At the SevenNet-0 (machine-learned potential) level, orthorhombic ReRh₂ [Cmcm] ((010) plane strained biaxially by +1%) (remark: without LO-TO splitting) shows an ω_max(Γ) of 197 cm-1.

At the PBEsol level, ZnHg3SeTe3 [R3m] (remark: without LO-TO splitting) shows an ω_max(Γ) of 191 cm-1.

According to EAM (force field), Ti2TaMo2 [R-3m] (remark: without LO-TO splitting) has an ω_max(Γ) of 279 cm-1.

According to PET-OMat-S (machine-learned potential), SnGeSiN4 [Imma] (remark: without LO-TO splitting) has an ω_max(Γ) of 784 cm-1.

According to PBEsol, MgTiCu4In2 [P4/mmm] (remark: without LO-TO splitting) has an ω_max(Γ) of 254 cm-1.

According to LDA, rhombohedral BaIrBr₆ [R-3m] (remark: without LO-TO splitting) has an ω_max(Γ) of 243 cm-1.

According to LDA+SOC, cubic AuAt [F-43m] (remark: without LO-TO splitting) has an ω_max(Γ) of 81 cm-1.

According to r²SCAN+D3(BJ), rhombohedral KNbO3 [R3m] (+2% biaxial strain in the (11-20) plane) (remark: without LO-TO splitting) has an ω_max(Γ) of 610 cm-1. As measured, unstrained KNbO3 (R3m) has a highest zone-centre phonon of 600 cm⁻¹ (A1(TO) frequency).

At the PET-OMAD-S (machine-learned potential) level, rhombohedral Zr₂InN [R-3m] (remark: without LO-TO splitting) shows an ω_max(Γ) of 522 cm-1.

According to PET-OMAD-S (machine-learned potential), cubic ScZr₃O [Pm-3m] (remark: without LO-TO splitting) has an ω_max(Γ) of 458 cm-1.

According to LDA, cubic Pd₃Al [Pm-3m] (remark: without LO-TO splitting) has an ω_max(Γ) of 247 cm-1.

According to LDA, L12-ordered AgCu₃ (remark: without LO-TO splitting) has an ω_max(Γ) of 243 cm-1.

At the MACE-MPA-0 (machine-learned potential) level, B19 MoIr [Pmma] (remark: without LO-TO splitting) shows an ω_max(Γ) of 193 cm-1.

According to LDA, cubic Zr₃TaN [Pm-3m] (remark: without LO-TO splitting) has an ω_max(Γ) of 553 cm-1.

At the PBEsol level, trigonal NiAuPb₂ [P-3m1] ((10-10) plane strained biaxially by -3.6%) (remark: without LO-TO splitting) shows an ω_max(Γ) of 245 cm-1.

According to GFN1-xTB (tight binding), tetragonal Ti₄ZrC₄ [I4/m] (remark: without LO-TO splitting) has an ω_max(Γ) of 575 cm-1.